DFT results

At the r2SCAN+U level, Cs4Mn3F12 (I4/mmm, No. 139) shows a cell volume per atom of 18.1 A^3/atom.
At the PBEsol level, NaHoO2 (R-3m, No. 166) shows a cell volume per atom of 13.5 A^3/atom.
According to r2SCAN, NaFeO3 (R-3, No. 148) has a cell volume per atom of 10.9 A^3/atom.
When NdTl (Pm-3m) is measured, the volume is 28.49 Å³/atom (diffraction). At the PBE level, NdTl (I41/amd) shows a cell volume per atom of 30.0 A^3/atom.
At the r2SCAN+rVV10 level, MoOCl4 (I4) shows a cell volume per atom of 23.0 A^3/atom.
According to r2SCAN, K3AgSnS4 (P21) has a cell volume per atom of 29.3 A^3/atom.
According to r2SCAN, Mn4Rh (Cmmm, No. 65) has a cell volume per atom of 14.1 A^3/atom.
At the PBE level, BaTcSi (P4/nmm, No. 129) shows a cell volume per atom of 30.0 A^3/atom.
At the r2SCAN level, CoTcO3 (R-3, No. 148) shows a cell volume per atom of 10.5 A^3/atom.
At the r2SCAN level, Na2TcF6 (P-3m1, No. 164) shows a cell volume per atom of 12.8 A^3/atom.
According to r2SCAN+rVV10, SiC2F5 (P-1, No. 2) has a cell volume per atom of 13.8 A^3/atom.
At the r2SCAN+rVV10 level, Hg3Ga4Se9 (P1, No. 1) shows a cell volume per atom of 25.9 A^3/atom.
According to r2SCAN, CaSc2Si2 (I4/mmm, No. 139) has a cell volume per atom of 22.7 A^3/atom.
At the r2SCAN+rVV10 level, Na2Mg3C6Cl8 (P-3m1, No. 164) shows a cell volume per atom of 18.7 A^3/atom.
According to r2SCAN+D4, SbIBr2Cl8 (P-1, No. 2) has a cell volume per atom of 30.2 A^3/atom.
According to r2SCAN+rVV10, Al2O2ClF (P2_1/m, No. 11) has a cell volume per atom of 13.1 A^3/atom.